At the DFT (r2SCAN) level, Ge2 Mn2 O7 Zn1 (#113) shows a highest spin moment of any atom of 4.590 μ_B. At the DFT-PBE level, Ba3 Hf1 O9 Zr2 (#25) (fixed Ba$_{3}$HfTi$_{2}$O$_{9}$ cell) (remark: doubtful) shows a harmonic mean of the directional hole effective masses of 1.220 m₀. At the DFT-PBE level, Fe4 Lu1 O8 Sc1 (#12) (remark: not the ground state) shows a magnetic moment per atom of 1.29 μB per atom. At the DFT-PBE level, Co1 Ni3 Si8 (#221) (remark: doubtful) shows a D(E) averaged from about 0.4 eV below to about 0.4 eV above E$_{F}$ of 0.168 states/eV per atom. At the DFT-PBEsol level, cubic boron nitride (uniaxially strained by +2.4% along [110], zero transverse strain) shows an average electronic part of the relative permittivity of 4.667. In experiments on unstrained BN (zincblende, F-43m), the electronic permittivity is 4.5. At the PET-OMat-S (machine-learned potential) level, CoTiSn (P63/mmc) shows a Voigt–Reuss–Hill shear modulus of 39.97 GPa, an E$_{VRH}$ of 108.8 GPa, a ν$_{H}$ of 0.361, a longitudinal sound velocity v$_{l}$ (polycrystalline) of 4.803 km s⁻¹, a S-wave velocity of the polycrystalline material of 2.242 km s⁻¹ and a Debye temperature from elastic wave velocities of 300.2 K. According to SevenNet-l3i5 (machine-learned potential), Bi2 Cl2 O1 Se1 (#115) (remark: without LO-TO splitting) has a highest phonon wavenumber at q = 0 (without LO–TO splitting) of 250 1/cm. According to DFT-PBEsol, ScAlN2 (P3m1) (remark: doubtful) has a conduction-band effective mass of 0.80 m₀. According to revPBE, NaNbS2 (P63/mmc) has a mean atomic volume of 18.4 Å3/atom. Experimentally, it has a volume of 17.81 Å³/atom (diffraction). At the DFT-PBEsol level, Sc$_{2}$O$_{3}$ (scandia) (#12) (fixed In$_{2}$O$_{3}$ cell) shows a calculated bandgap of 3.82 eV. In the lab, unstrained Sc2O3 (Ia-3) shows a band gap of 5.7 eV. At the DFT-PBE level, Al1 Ga2 Gd1 O6 (#8) shows a formation energy from the elements of -2.45 eV atom⁻¹. According to r2SCAN+D3(BJ), β-bismuth monoiodide (#12) ((100)-plane biaxial strain: +0.5%) has a first-shell I bond distance (max.) of 3.127 Å. According to DFT-PBEsol, beta-molybdenum digermanide (#139) ((001)-plane biaxial strain: +0.5%) has an out-of-plane strain ε$_{⊥}$ for the (001) orientation of -0.235 %. According to DFT-PBEsol, cubic BaFeO3 (Pm-3m) has a magnetic moment per atom of 0.70 μB per atom. As measured, it has a saturation moment per atom of 0.7 μB (cubic perovskite, powder, in a saturating field, magnetisation). At the DFT (LDA) level, Al4PAs3 (P-43m) shows a calculated smallest valence-to-conduction band gap at the same k-point of 1.256 eV. At the PET-OMat-S (machine-learned potential) level, Al8 Co2 Ta1 Ti1 (#44) ((001)-plane biaxial strain: +3%) shows a strain energy of 17.67 meV/atom and an average in-plane stress (tensile positive) of 6.065 GPa. According to PET-OMat-S (machine-learned potential), InAlPSb (R3m) has a Voigt–Reuss–Hill shear modulus of 29.21 GPa, an E$_{VRH}$ of 73.96 GPa, a stiffness matrix element C11 of 97.34 GPa, a stiffness matrix element C12 of 33.49 GPa, a stiffness matrix element C13 of 26.31 GPa and a stiffness matrix element C33 of 107.2 GPa. According to EAM (force field), W4CoCu (R-3m) (remark: doubtful: it relaxed to a cell whose proportions differ from the given one's by over 8%; without LO-TO splitting) has a highest phonon wavenumber at q = 0 (without LO–TO splitting) of 260 1/cm. According to MACE-MPA-0 (machine-learned potential), Ta$_{2}$O$_{5}$ (tantala) (#65) has an E − E(Cm) of -71.23 meV/atom. According to MACE-MPA-0 (machine-learned potential), CsKSnCl6 (F-43m) has a mean atomic volume of 32.3 Å3/atom. According to hybrid DFT (HSE06), a two-dimensional crystal of Sb2 Sn1 Te4 has an IP of 5.10 eV. According to PW91, Cu3 In1 O2 (#166) ((0001)-plane biaxial strain: +2.4%) has a minimum optical phonon frequency ω$_{min}$ at the Γ point (imaginary modes negative) of 71.65 1/cm. According to DFT-PBE, InGaN2 (P3m1) (-3% uniaxial strain along [1-100]) (remark: doubtful: the gap is so narrow that the bands may be crossed or inverted) has a calculated bandgap of 0.12 eV. Experiment gives In0.5Ga0.5N (alloy, wurtzite, P63mc) a band gap of 1.75 eV (film, 295 K, optical absorption). According to DFT-PBEsol, Ge2 Nb1 Si2 W1 (#38) (fixed VWGe$_{2}$Si$_{2}$ cell) has a D(E) averaged from about 0.2 eV below to about 0.2 eV above E$_{F}$ of 0.252 states/eV per atom. According to MACE-MPA-0 (machine-learned potential), Nb2 O6 Pb1 Sr1 (#121) has a mean atomic volume of 13.7 Å3/atom. At the AM05 level, Cu (Fm-3m) shows a D(E) averaged from about 0.2 eV below to about 0.2 eV above E$_{F}$ of 0.287 states/eV per atom, an average Fermi velocity of 11.28 10⁵ m/s, a stiffness matrix element C11 of 216.9 GPa and a stiffness matrix element C12 of 152.8 GPa. Measurements on it find a C11 of 169.1 GPa (295 K, reviewed average of published adiabatic measurements) and a C12 of 121 GPa (fcc, single crystal, 298 K). According to DFT (LDA), 1T-tin(IV) selenide has a calculated bandgap of 0.18 eV. In the lab, it shows a band gap of 1.0 eV (CdI2 type (C6), indirect). According to SevenNet-0 (machine-learned potential), ZrGeO4 (I-4m2) (remark: without LO-TO splitting) has a highest phonon wavenumber at q = 0 (without LO–TO splitting) of 685 1/cm. Experiment gives ZrGeO4 (I41/a) a highest zone-centre phonon of 802 cm⁻¹ (powder, Raman spectroscopy). At the GFN1-xTB (tight binding) level, B20 cobalt monosilicide (#198) ((001)-plane biaxial strain: -3%) shows a minimum optical phonon frequency ω$_{min}$ at the Γ point (imaginary modes negative) of 162.1 1/cm. At the SevenNet-l3i5 (machine-learned potential) level, Ga2 N5 Sb1 Sc2 (#119) (remark: without LO-TO splitting) shows a highest phonon wavenumber at q = 0 (without LO–TO splitting) of 578 1/cm. According to DFT-PBEsol, Ca$_{3}$AsI$_{3}$ perovskite has a D$_{calc}$ of 4.117 g/cm3, a mean distance to the closest neighbouring atom of 3.073 Å, a lattice parameter a of 6.147 Å and an average nearest-neighbor distance at the 4-coordinate I site of 3.073 Å. According to MACE-MPA-0 (machine-learned potential), Co1 Mn1 Ni1 Pd1 (#47) has a minimum optical phonon frequency ω$_{min}$ at the Γ point (imaginary modes negative) of 133.8 1/cm.